Simulation summary

- monoclinic HfZr₃Se₄Te₄ (space group Cm), antimony incorporated on the tellurium sublattice (Sb_Te) (site 4 of 4), 25% Sb: rVV10 density of states within about 0.4 eV of the Fermi level 0.369 states/eV per atom
- IrPtGe (space group F-43m), Pd substituting for Pt, 1 in 8: HSE06 hybrid DFT density of states within about 0.4 eV of the Fermi level 0.277 states/eV per atom
- L10 iron platinum (space group P4/mmm): DFT (PBEsol) density of states within about 0.4 eV of the Fermi level 0.778 states/eV per atom, spin polarisation near the Fermi level -27.76 %, largest spin moment on one atom 2.904 μB [experiment: ordered moment 2.8 μB (for Fe, by neutron diffraction, on a bulk sample)]
- tetragonal BaCaTa₂O₆ (space group P4/mmm), neutral tantalum monovacancy (V_Ta), 40-atom cell: r2SCAN+D3(BJ)+SOC density of states within about 0.4 eV of the Fermi level 0.134 states/eV per atom